Simulation summary

With r2SCAN, we obtain for tetragonal Y₂SiMoO₈ (I-4, no. 82) ((001)-plane biaxial strain: +1.2%) an energy relative to the unstrained cell of 3.408 meV/atom and a mean in-plane stress, positive in tension of 3.846 GPa. Calculations on monoclinic Sn₃Se₄TeS (Cm, no. 8) with vdW-DF3-opt2 (remark: doubtful: the gap is so narrow that the bands may be inverted) yield a hole mass (harmonic mean over directions) of 0.601 m_e. Calculations on tetragonal KGaSe₂ (I4/mcm, no. 140) with r2SCAN yield a volume of 26.4 Å³ per atom. Experimentally, GaP (P63mc) has a = 3.839, c = 6.34 Å (nanostructure, powder X-ray diffraction). Experimentally, GaP (cubic -43m, F-43m) has a density of 4130 kg/m³. With r2SCAN, we obtain for wurtzite GaP (P63mc) a lattice constant a of 3.842 Å, a lattice constant c of 6.336 Å, a density of 4.128 g/cm³, a mean distance to the nearest neighbour of 2.358 Å, a shortest distance from P to its first shell of neighbours of 2.358 Å and a longest distance from P to its first shell of neighbours of 2.369 Å. Experimentally, PdGe (Pnma) at ambient pressure has a volume of 15.75 Å³/atom (diffraction). Calculations on cubic PdGe (P2₁3, no. 198) (at p = 10 GPa) with HSE06 yield a volume of 14.7 Å³ per atom. Calculations on D022 TaAl₃ (under +1.5% shear between [100] and [001]) with PBEsol (remark: without LO-TO splitting) yield a highest zone-center phonon frequency of 360 cm⁻¹. With rev-vdW-DF2, we obtain for tetragonal BaYSe₂F (P4/mmm, no. 123) ((001)-plane biaxial strain: -1%) a volume of 26.9 Å³ per atom. With r2SCAN, we obtain for Fe2CoIr6 (P-31m) a volume of 13.5 Å³ per atom. With PET-OMat-S (machine-learned potential), we obtain for cubic MoNi₂ (Fd-3m, no. 227) a lowest optical phonon at the zone centre (negative if imaginary) of 99.34 cm⁻¹. Calculations on triclinic Ba₄Ra₂As₃I₃ (P-1, no. 2) with PBEsol yield a shear modulus (Hill average) of 13.91 GPa, a Young's modulus (Hill average) of 35.41 GPa, a highest zone-centre vibration of the computed cell of 133.2 cm⁻¹, an energy of mixing from Ra2AsI and Ba2AsI in the R-3m structure of 2.808 meV/atom, a Poisson's ratio (Hill average) of 0.273 and a longitudinal speed of sound in a polycrystal of 2.880 km/s. Calculations on trigonal InSnSb (P3m1, no. 156) (under uniaxial strain of +1.5% in the [0001] direction) with SevenNet-0 (machine-learned potential) yield a lowest optical phonon at the zone centre (negative if imaginary) of 60.28 cm⁻¹. Calculations on hexagonal Ta₅As₂P₃ (P-6m2, no. 187) with PBEsol yield a density of states within about 0.2 eV of the Fermi level of 0.143 states/eV per atom, a shear modulus (Hill average) of 127.5 GPa, a Young's modulus (Hill average) of 316.5 GPa, an elastic constant C11 of 293.0 GPa, an elastic constant C12 of 116.2 GPa and an elastic constant C13 of 162.1 GPa. With PBEsol, we obtain for rhombohedral SrCu₄P₂ (R-3m, no. 166) a density of states within about 0.2 eV of the Fermi level of 0.243 states/eV per atom. With PBEsol, we obtain for tetragonal TaPO₅ (P4/nmm, no. 129) (at p = 5 GPa) a static dielectric constant of 13.6. Calculations on tetragonal ScPt₂Cd (I-4m2, no. 119) with PBEsol yield an elastic constant C13 of 124.4 GPa, an elastic constant C33 of 224.6 GPa, an elastic constant C44 of 70.69 GPa, a Drude plasma energy (mean over directions) of 4.540 eV, a Drude plasma energy (in the basal plane) of 4.665 eV and a Drude plasma energy (along c) of 4.280 eV. With HSE06, we obtain for monoclinic CaPb₂Cl₆ (C2/m, no. 12) a calculated band gap of 4.88 eV. With r2SCAN+D3(BJ)-ATM+SOC, we obtain for monoclinic YBS₃ (C2/m, no. 12) a calculated band gap of 1.79 eV. Calculations on hexagonal W₃MoS₈ (P-6m2, no. 187) with rVV10 (remark: without LO-TO splitting) yield a highest zone-center phonon frequency of 444 cm⁻¹. Calculations on trigonal Ga₆Se₅S (P3m1, no. 156) (at p = 3 GPa) with MACE-MPA-0+D3(BJ) (machine-learned potential) yield a lowest optical phonon at the zone centre (negative if imaginary) of 16.46 cm⁻¹. With r2SCAN, we obtain for rhombohedral Sc₂SnSb (R-3m, no. 166) (remark: without LO-TO splitting) a highest zone-center phonon frequency of 237 cm⁻¹. With PBEsol, we obtain for orthorhombic Nb₃Al₅ (Cmmm, no. 65) a volume of 16.1 Å³ per atom. With r2SCAN, we obtain for rhombohedral NaAlS₂ (R-3m, no. 166) a density of 2.662 g/cm³, a mean distance to the nearest neighbour of 2.534 Å, a lattice constant a of 3.550 Å, a lattice constant c of 19.57 Å and a mean distance from the S site to its 3 nearest neighbours of 2.437 Å. With r2SCAN, we obtain for CdHg2ZnTe3S (Pm) a highest zone-centre vibration of the computed cell of 257.4 cm⁻¹ and an energy of mixing from CdHg2ZnTe4 and CdHg2ZnS4 in the Amm2 structure of 31.83 meV/atom. With PBEsol, we obtain for rhombohedral Be₆ZnS₂Se₅ (R3m, no. 160) a hole mass (harmonic mean over directions) of 0.458 m_e, a shear modulus (Hill average) of 50.21 GPa, a Young's modulus (Hill average) of 124.7 GPa, an elastic constant C11 of 152.9 GPa and an elastic constant C12 of 45.79 GPa.